DFT results

PBEsol run on tetragonal TiRu (P4/nmm, no. 129) (remark: without LO-TO splitting) finished: top optical phonon = 310 cm⁻¹
PBEsol run on hexagonal NbMoN₂ (P6̄m2, no. 187), on the lattice of WMoN2 finished: mean distance to the nearest neighbour = 2.163 Å, mean distance from the Nb site to its 6 nearest neighbours = 2.187 Å
r²SCAN run on B2 YCu finished: density of states within about 0.2 eV of the Fermi level = 0.562 states/eV per atom, mean Fermi velocity = 6.144 10⁵ m/s
PBEsol run on NbS₂, sheet finished: work function = 5.3 eV
PBE run on monoclinic InSb₃STe₂Se₃ (Cm, no. 8) (remark: doubtful: it includes the strain energy of another functional's geometry) finished: energy of formation = -0.2 eV per atom
r²SCAN run on cubic K₂SiF₆ finished: volume = 14 Å³ per atom [expt.: volume 14.47 Å³/atom (diffraction)]
PET-OMAD-S (machine-learned potential) run on Cd8SSe4Te3 (P3m1) (remark: without LO-TO splitting) finished: top optical phonon = 270 cm⁻¹
PBE run on BaSrHfSnO6 (I-4) (remark: doubtful) finished: hole mass (harmonic mean over directions) = 1.935 m_e
PBE run on Sr2ZrSi2O8 (P4bm) (remark: doubtful) finished: hole mass (harmonic mean over directions) = 4.042 m_e
GFN1-xTB (tight binding) run on trigonal InGaP₂ (P3m1, no. 156), P3m1 order with 50% unlike pairs finished: energy relative to the P3m1 order with 25% unlike pairs = -26.73 meV/atom
PBE+D3 run on neighborite (NaMgF₃), +4.5% uniaxial strain along [100], other dimensions held finished: energy relative to the unstrained cell = 9.256 meV/atom, uniaxial stress, positive in tension = 5.433 GPa
PBE run on SrPd2Ga2 (I4/mmm) finished: density of states within about 0.2 eV of the Fermi level = 0.552 states/eV per atom, shear modulus (Hill average) = 13.66 GPa, Young's modulus (Hill average) = 38.24 GPa, elastic constant C11 = 85.33 GPa, elastic constant C12 = 39.30 GPa, elastic constant C13 = 64.72 GPa
PET-OMat-S (machine-learned potential) run on rhombohedral Ge₃Si₅C₅Sn₃ (R3m, no. 160), +1.5% biaxial strain in the (0001) plane finished: volume = 17 Å³ per atom
PET-OMat-S (machine-learned potential) run on CrVO4-type PVO₄ (Cmcm, no. 63), -2.25% biaxial strain in the (001) plane, other dimensions held finished: energy relative to the unstrained cell = 10.64 meV/atom, mean in-plane stress, positive in tension = -7.043 GPa
optB88-vdW run on orthorhombic In₅BN₆ (Pmm2, no. 25) (remark: doubtful: it includes the strain energy of another functional's geometry) finished: energy of formation = -0.2 eV per atom
HSE06@PBE run on monoclinic LiNbO₃ (C2/m, no. 12) finished: theoretical band gap = 5.6 eV [expt.: LiNbO3 (trigonal, R3c): band gap 4.2 eV (single crystal)]
PBE+U run on monoclinic LiV₂F₇ (C2/c, no. 15) finished: net moment = 0.4 μB per atom
PBE run on magnesite (MgCO₃), +2% biaxial strain in the (0001) plane finished: lattice constant a = 4.779 Å, lattice constant c = 14.96 Å, density = 2.839 g/cm³, mean distance to the nearest neighbour = 1.472 Å, shortest distance from C to its first shell of neighbours = 1.301 Å, longest distance from C to its first shell of neighbours = 1.301 Å [expt.: unstrained MgCO3 (R-3c): density 3.05 g/cm³; unstrained MgCO3 (magnesite, R-3c): a = 4.633, c = 15.016 Å]
PET-MAD-S 1.6 (machine-learned potential) run on tetragonal LiBr₂F (P4/mmm, no. 123) (remark: without LO-TO splitting) finished: top optical phonon = 287 cm⁻¹
PBEsol run on orthorhombic Ba₂SnTiO₆ (Amm2, no. 38) finished: theoretical band gap = 2.3 eV
PBEsol run on CsCl-type RuSi, -3% uniaxial strain along [001] (remark: without LO-TO splitting) finished: top optical phonon = 256 cm⁻¹
SevenNet-0 (machine-learned potential) run on tetragonal Mg₆InSn (P4/mmm, no. 123) finished: lowest optical phonon at the zone centre (negative if imaginary) = 53.19 cm⁻¹
PBE run on monoclinic CaHfMn₄Si₄ (C2/m, no. 12) finished: net moment = 0.7 μB per atom
PW91 run on rhombohedral Tl₄C₃ (R3̄m, no. 166) finished: theoretical band gap = 0.0 eV
LAK run on Ti2GeSiO8 (C2/m) finished: hole mass (harmonic mean over directions) = 1.791 m_e
WC run on cubic CoNiSi (F4̄3m, no. 216), on the lattice of PtNiSi finished: theoretical band gap = 0.0 eV
SevenNet-0 (machine-learned potential) run on CoPdCu (P-3m1), -0.75% biaxial strain in the (0001) plane finished: volume = 13 Å³ per atom
PBE run on hexagonal LuRuB (P6̄2m, no. 189) (remark: doubtful: it includes the strain energy of another functional's geometry) finished: energy of formation = -0.3 eV per atom
PET-OMAD-S (machine-learned potential) run on monoclinic MgAg₂SnSe₄ (C2/m, no. 12) finished: bulk modulus = 68 GPa
PBE run on monoclinic Hf₂CN (Cm, no. 8) finished: density = 13.03 g/cm³, mean distance to the nearest neighbour = 2.286 Å, lattice constant a = 16.70 Å, lattice constant b = 3.219 Å, lattice constant c = 5.446 Å, β of the conventional cell = 90.03 °
PBEsol run on tetragonal Ti₂WAl₉ (P4/mmm, no. 123), -2.4% uniaxial strain along [001] finished: density of states within about 0.4 eV of the Fermi level = 0.603 states/eV per atom
PBE+D3 run on trigonal SnO₂ (P3₂21, no. 154) (remark: doubtful: it includes the strain energy of another functional's geometry) finished: energy of formation = -1.3 eV per atom [expt.: SnO2 (tetragonal, P42/mnm): formation enthalpy -580.7 kJ/mol, or -2.006 eV/atom (298 K)]